| crystal | symmetry | case | observed | method | remark | result |
|---|---|---|---|---|---|---|
| LaCo2Ge2 | I4/mmm | Bi substituting for Ge, 25% Bi | - | DFT-PBEsol | - | density of states within about 0.4 eV of the Fermi level 0.827 states/eV per atom; spin polarisation near the Fermi level -0.61 %; net spin moment of the cell 3.09 μB; largest spin moment on one atom 0.738 μB |
| A15 Nb3Ga | Pm-3n, #223 | - | - | DFT-PBEsol | - | density of states within about 0.4 eV of the Fermi level 1.273 states/eV per atom |
| L12 ScPt3 | Pm-3m | Y substituting for Sc, 1 in 8 | - | DFT-PBE | doubtful | density of states within about 0.4 eV of the Fermi level 0.631 states/eV per atom |
| SrLa3Si8 | C222 | - | - | DFT (LDA) | - | density of states within about 0.4 eV of the Fermi level 0.451 states/eV per atom; energy of mixing from SrSi2 and LaSi2 in the I41/amd structure 0.864 meV/atom |
| HfZr | R-3m | neutral Zr vacancy, 32-atom cell | - | DFT-PBEsol | - | density of states within about 0.4 eV of the Fermi level 1.406 states/eV per atom |
| orthorhombic Ni2CuAl3 | Cmmm, #65 | Ni_{Cu}[0], 24-atom supercell | - | LDA (VWN) | - | density of states within about 0.4 eV of the Fermi level 0.330 states/eV per atom |
| tetragonal Hf4TaC5 | I4/m, #87 | Ta_{Hf}[0], 30-atom supercell | - | DFT-r2SCAN | - | density of states within about 0.4 eV of the Fermi level 0.183 states/eV per atom |
| tetragonal Pt19AuHg4P4 | I4/mmm, #139 | - | - | DFT-PBEsol | - | density of states within about 0.4 eV of the Fermi level 0.418 states/eV per atom |
| rhombohedral HfZrCO | R3m, #160 | Vac_{C}[0], 28-atom supercell | - | DFT (LDA) | - | density of states within about 0.4 eV of the Fermi level 0.386 states/eV per atom |
| bcc Fe | Im-3m | - | ordered moment 2.2 μB (for Fe, neutron scattering) | DFT-PBEsol | - | density of states within about 0.4 eV of the Fermi level 0.927 states/eV per atom; spin polarisation near the Fermi level 34.28 %; largest spin moment on one atom 2.093 μB |
| WTiRu2O8 | Cmm2 | - | - | DFT (LDA) | - | density of states within about 0.4 eV of the Fermi level 0.376 states/eV per atom |
| monoclinic Ir2PtNiSi4 | Pm, #6 | Al_{Si} (site 2 of 4), 1 in every 16 substituted | - | DFT-PBE | - | density of states within about 0.4 eV of the Fermi level 0.258 states/eV per atom |